formula  symmetry  case  method  result  experiment
Ba3Hg8Sn3  #12  -  DFT (r2SCAN)  volume 29.1 Å³/atom  -
Ba3(AsO4)2  R-3m  -  r2SCAN+rVV10  density 5.67 g/cm³; energy above competing phases -184 meV/atom; cohesive energy 5.33 eV/atom  density = 5.612 g/cm³ (trigonal)
BiRu2O7  #24  -  DFT (r2SCAN)  density 6.58 g/cm³; energy above competing phases 94 meV/atom; cohesive energy 4.46 eV/atom; states at Fermi level 0.17 per eV per atom  -
pyrochlore La2Hf2O7  Fd-3m  interstitial Se  r2SCAN, against HSE06's band edges  defect's donor level, below the conduction-band bottom 3.52 eV; defect's acceptor level, above the valence-band top 3.41 eV; defect's deepest level, from the nearer band edge 2.58 eV  -
monoclinic SrAl2O4  -  -  DFT (r2SCAN)  depth of the self-trapped hole's level 2.46 eV; hole self-trapping energy 1.027 eV  -
hexagonal Mg3BN3  -  -  r2SCAN+rVV10  density 2.42 g/cm³; energy above competing phases 23 meV/atom; cohesive energy 4.80 eV/atom  density = 2.39 g/cm³ (hexagonal, Mg3BN3(I), low-pressure phase)
CaZrPd2  #123  -  DFT (r2SCAN)  surface energy of the lowest termination of the easiest face 0.84 J/m²; work function of the lowest termination of the easiest face 3.38 eV  -
Cs2CaV2O7  P21/c  -  r2SCAN+U  shear modulus 20 GPa; Young's modulus 50 GPa  -
Sr3MnTi2O9  #123  -  a learned potential, on slabs that it relaxed and DFT didn't  mean surface energy of the equilibrium shape, from slabs that a learned potential relaxed and DFT didn't 1.356 J/m²; share of the equilibrium shape on its main form of face, from slabs that a learned potential relaxed and DFT didn't 30 %; flatness of the equilibrium shape, from slabs that a learned potential relaxed and DFT didn't 1; elongation of the equilibrium shape, from slabs that a learned potential relaxed and DFT didn't 1.02; sphericity of the equilibrium shape, from slabs that a learned potential relaxed and DFT didn't 0.97  -
L21 Cu2ZrIn  -  (1 1 1) facet  DFT (r2SCAN)  surface energy 1.71 J/m2  -
BaCuSi2O6  I4/mmm  (001) surface  DFT (r2SCAN)  ionization potential 3.46 eV  -
LaNbO4  #14  -  DFT (r2SCAN)  bulk modulus 91 GPa  LaNbO4 (C2/c): bulk modulus = 111 GPa (high-pressure study to 3.3 GPa)
Mn5Fe2  #15  -  DFT (r2SCAN)  shear modulus 39 GPa; Young's modulus 103 GPa  -
Y2O2(O2)  #12  -  DD-r2SCANH with spin-orbit coupling  excess of the least direct gap over the band gap by DD-r2SCANH 0.16 eV  -
Pr7Ni3  #186  -  DFT (r2SCAN)  density 6.96 g/cm³; energy above competing phases 6 meV/atom; states at Fermi level 1.00 per eV per atom  -
Sc3Si5  #189  (11-20) facet  DFT-PBEsol  surface energy 1.40 J/m2  -